Computed values

crystal	space group	observed	functional	result
β-ClNZr	-	smallest direct gap 3.4 eV (at an unstated temperature, by optical absorption)	HSE06	computed minimum vertical gap between the valence and conduction bands 3.16 eV
CaHg2CdF6	P4/nmm	-	PBEsol	computed minimum vertical gap between the valence and conduction bands 3.08 eV
Cd2AuInSe4	I-4	-	HSE06	computed minimum vertical gap between the valence and conduction bands 0.59 eV
SrLaNbVO6	Pc	-	HSE06	computed minimum vertical gap between the valence and conduction bands 2.05 eV; theoretical density 6.07 g cm⁻³
Cl2In2O5Ra3	I4/mmm	-	HSE06	computed minimum vertical gap between the valence and conduction bands 3.26 eV
Ag3PS4	C2	Ag3PS4 (Pmn21): band gap 2.43 eV (powder, diffuse reflectance)	r2SCAN+rVV10	computed minimum vertical gap between the valence and conduction bands 2.00 eV
potassium lanthanum telluride KLaTe2	R-3m	-	HSEsol	computed minimum vertical gap between the valence and conduction bands 2.74 eV; theoretical density 4.74 g cm⁻³; E_compound − E_competing phases -70 meV/atom
Br3ClLa4O4	Amm2	-	HSE06	computed minimum vertical gap between the valence and conduction bands 5.43 eV; theoretical density 5.77 g cm⁻³; E_compound − E_competing phases 6 meV/atom
lithium silver oxide Li3AgO2	Iba2	-	r2SCAN	computed minimum vertical gap between the valence and conduction bands 1.92 eV
BrH2N3Sr6	P-3m1	-	r2SCANh	computed minimum vertical gap between the valence and conduction bands 2.83 eV; theoretical density 4.22 g cm⁻³; E_compound − E_competing phases 4 meV/atom
LiLaZnAs2	P3m1	-	HSE06	computed minimum vertical gap between the valence and conduction bands 1.52 eV
hafnium oxide HfO2	R-3	HfO2 (monoclinic, P21/c): smallest direct gap 5.61 eV (powder, 300 K, diffuse reflectance)	HSE06	computed minimum vertical gap between the valence and conduction bands 6.22 eV